{"formula": "hexagonal perovskite Ba5Ta4O15", "xc": "B3LYP", "ε_s": 57.6, "experiment": "static permittivity = 28 (ceramic, at 5.55 GHz)"}
{"formula": "chalcopyrite LiInTe2", "xc": "AM05", "cell volume per atom [Å3/atom]": 33.5}
{"formula": "lacunar spinel GaNb4S8", "xc": "r2SCANh", "spin moment of niobium [Bohr magnetons]": 0.00}
{"formula": "Tm2S3", "sg": "Ia-3, cubic", "case": "on the r2SCAN structure", "xc": "r2SCAN0", "remark": "4f levels left out", "calculated bandgap energy [eV]": 4.12, "experiment": "Tm2S3 (cubic): band gap = 2.43 eV"}
{"formula": "RhSb3", "sg": "Im-3", "xc": "BLYP", "B_0 [GPa]": 72, "experiment": "bulk modulus = 95 GPa (skutterudite)"}
{"formula": "1T-TiTe2", "sg": "P-3m1", "xc": "AM05", "net spin moment [Bohr magnetons per atom]": 0.00}
{"formula": "chalcopyrite CdSnAs2", "sg": "I-42d, tetragonal", "xc": "r2SCAN+D3", "lattice parameter a [Å]": 6.112, "c [Å]": 11.959, "experiment": "a = 6.092 Å (chalcopyrite, X-ray diffraction)"}
{"formula": "LiEuPSe4", "sg": "Ama2, orthorhombic", "xc": "B3LYP", "calculated smallest direct gap [eV]": 2.22, "experiment": "band gap = 2.0 eV"}